WMo3S7Te (Pm)
functional: r2SCAN+rVV10
electron effective mass: 0.61 m_0

monoclinic C6H6IP (P21/m)
functional: r2SCAN+D3(BJ)
electron effective mass: 1.32 m_0

HfTeSe4 (C2/m)
functional: HSE03
remark: doubtful
electron effective mass: 0.15 m_0

Hg2Zn3S2Se3 (Imm2)
functional: HSE06
electron effective mass: 0.11 m_0

monoclinic CBr2OS (P21/c)
functional: HSE06+D3(BJ)
electron effective mass: 2.46 m_0

Ca2SiS4 (P21/m)
functional: MS-B86bl
electron effective mass: 0.70 m_0

Ge2SSe (Pmn21)
functional: MS2
remark: doubtful
electron effective mass: 0.57 m_0

C4H8N2O4 (C2/m), +1.2% shear strain between [100] and [010]
functional: OFR2
remark: doubtful
electron effective mass: 1.83 m_0

LuScTa2O8 (P2), -0.75% biaxial strain in the (100) plane
functional: r2SCAN
electron effective mass: 1.81 m_0

anticotunnite Li2O, [001] axis strained uniaxially by -1.5%
functional: r2SCAN
remark: doubtful: the differences between the cells may be largely numerical noise or rounding
electron effective mass: 0.83 m_0

cubic KTaO3, under biaxial strain of +0.5% in the (110) plane
functional: HSE06
electron effective mass: 0.40 m_0
expt.: unstrained KTaO3 (perovskite, Pm-3m): electron mass 0.8 m_e (density-of-states, Seebeck coefficient)

orthorhombic LaTaO4 (Pbca), under biaxial strain of -1.2% in the (001) plane
functional: HSE06
electron effective mass: 0.53 m_0

In2GaAl2Sb5 (I-4m2)
functional: mBEEF
electron effective mass: 0.04 m_0

CsCdCoH6 (P312), at 6 GPa
functional: HSE06
remark: doubtful
electron effective mass: 1.07 m_0

rhombohedral As2S2Se (R-3m), ε_biax = +1.5% in the (0001) plane, all other strains zero
functional: SOGGA
electron effective mass: 0.16 m_0

LuGa3C3 (Cc)
functional: AM05
electron effective mass: 0.56 m_0

hexagonal ordered GaSe0.75S0.25 (P63mc)
functional: rev-vdW-DF2
electron effective mass: 0.13 m_0

triclinic C12H12N2Po2 (P-1)
functional: LDA
electron effective mass: 0.59 m_0

hexagonal CaNiO3 (P63mc)
functional: r2SCAN+rVV10
electron effective mass: 1.92 m_0

monoclinic Cs2InSb (P21/m), [010] axis strained uniaxially by -0.5%
functional: revTPSS
remark: doubtful
electron effective mass: 0.98 m_0

rhombohedral SrB2S4 (R-3)
functional: HSE06
electron effective mass: 1.30 m_0

tetragonal Au2ZnSnS4 (I-42m)
functional: AK13
remark: doubtful: the gap is so narrow that the bands may be inverted
electron effective mass: 0.09 m_0

tetragonal Na2ZnSnSe4 (I-42m), external pressure of 1 GPa
functional: WC
electron effective mass: 0.42 m_0

AgSc4AlSe8 (P-42m), +2.4% uniaxial strain along [100], other dimensions held
functional: LDA
remark: doubtful
electron effective mass: 1.73 m_0

rhombohedral Pb3SnHgS5 (R3m)
functional: r2SCAN
electron effective mass: 0.30 m_0

monoclinic ordered Y3Sc0.5Ga0.5N4 (P2/m), under biaxial strain of +3% in the (001) plane
functional: PBEsol
remark: doubtful: the gap is so narrow that the bands may be inverted
electron effective mass: 0.20 m_0

α-Ga2O3, under biaxial strain of +2.4% in the (10-10) plane
functional: r2SCAN
electron effective mass: 0.23 m_0
expt.: Ga2O3 (alpha (corundum, rhombohedral), R-3c): electron mass 0.297 m_e (film, in the basal plane, infrared ellipsometry)

C4H10Cl2N10Zn (C2/c), at 4 GPa
functional: r2SCAN
remark: doubtful
electron effective mass: 8.51 m_0

orthorhombic CH3Cl3Sn (Pnma), [001], [010] shear strain component = +1.2%
functional: GLLB-SC
electron effective mass: 0.88 m_0

BaTa2Se2S4 (Cm)
functional: PBEsol
remark: doubtful
electron effective mass: 1.06 m_0

trigonal Hf3PtS8 (P-3m1)
functional: rev-vdW-DF2
electron effective mass: 0.56 m_0

tetragonal ordered In0.6Ga0.4P0.8As0.2 (I-4m2), external pressure of 6 GPa
functional: r2SCAN
electron effective mass: 0.13 m_0